Crystal, Symmetry, System, experiment, Theory, Remark, Calculated E_g [eV]
trigonal BaSn2, P-3m1, -, -, HSE, -, 0.00
Be2Zn2TeS3, Cm, -, -, r²SCAN, -, 2.50
Mg2CdZnO4, Cm, +1% biaxial strain in the (001) plane, -, HSE, -, 2.94
cubic TaGe, Fm-3m, -, -, DFT-LDA, -, 0.00
trigonal SiGe, P3m1, pressurized to 4.5 GPa, "Si0.5Ge0.5 (alloy, amorphous): optical gap = 1.45 eV (film, hydrogenated a-Si,Ge:H, about 50 at.% Ge, glow discharge, Tauc plot)", HSE, -, 0.96
BAl4As4Sb, I-4m2, -, -, r²SCAN, -, 0.56
K4GaI5, I4, -, -, r²SCAN0, -, 4.61
rhombohedral BaSrLaRuO6, R3, -, -, r²SCAN, not the ground state, 1.08
tetragonal BaSrGa2Sn2, P4mm, -, -, HISS, -, 0.00
tetragonal InAl2P2Bi, I-4m2, in the unit cell of InAl2P2Sb, -, r²SCAN, -, 0.91
orthorhombic Si7C, Pmm2, -, -, HSE03, -, 0.00
orthorhombic TaCoNi2, Fmmm, -, -, PBEsol+SOC, -, 0.00
orthorhombic Zn4SnS3Se2, Imm2, -, -, DFT-LDA, -, 0.00
wurtzite InAs, P63mc, +1% uniaxial strain along [11-20], "InAs (wurtzite, P63mc): band gap = 0.48 eV (nanostructure, 10 K, polarized photocurrent spectroscopy)", HSE, -, 0.39
antiperovskite Mg3NSb, -, -, "Mg3NSb (Pm-3m): smallest direct gap = 1.3 eV (film, 295 K, optical absorption onset)", HSE, -, 1.39
monoclinic BaSr5Ni2O8, C2, -, -, GW (G0W0@r²SCAN), -, 2.88
trigonal NbTi2RuN4, P3m1, -, -, HSE12s, -, 0.00
rhombohedral LuIn3GaN5, R3m, -, -, DD-r²SCANH, -, 1.38
rhombohedral NaLuPoTe, R-3m, -, -, DSH, -, 1.87
orthorhombic In5P4Sb, Imm2, -, -, HSE, -, 0.62
rhombohedral Cd6HgSe3Te4, R3m, -, -, HSE, -, 0.74
orthorhombic Rb2SnAs2, Ibam, -, -, HSE, -, 1.47
orthorhombic Sc3GaN4, Cmmm, in the unit cell of Sc3InN4, -, r²SCAN, -, 0.98
rhombohedral Ag2SiTeO6, R3, -, -, HSE, -, 2.47
Cd3Hg3Se2TeS3, Cm, -, -, rev-vdW-DF2, -, 0.00
trigonal CaSnF6, P312, pressurized to 16 GPa, -, GW (G0W0@PBE), -, 9.73
tetragonal NbAg4, I4/m, (001) in-plane biaxial strain of -2%, -, PBEsol+DMFT, -, 0.00
rock-salt PbSe, Fm-3m, +1.8% shear deformation between [001] and [110], "unstrained PbSe (cubic, Fm-3m): band gap = 0.27 eV (300 K)", MN12-SX, -, 1.01
monoclinic In2Ga2SSe3, Pm, -, -, DFT-LDA, -, 0.51
orthorhombic Co3Al2Ge2, Immm, (100) in-plane biaxial strain of -0.5%, -, GGA-PBEsol, -, 0.00
rhombohedral CdGaSbTe, R3m, in the unit cell of HgGaSbTe, -, HSE, -, 0.59
orthorhombic CdPbGeO4, Pmc2_1, +1.6% biaxial (100) strain at constant perpendicular cell length, -, GGA-PBEsol, -, 0.00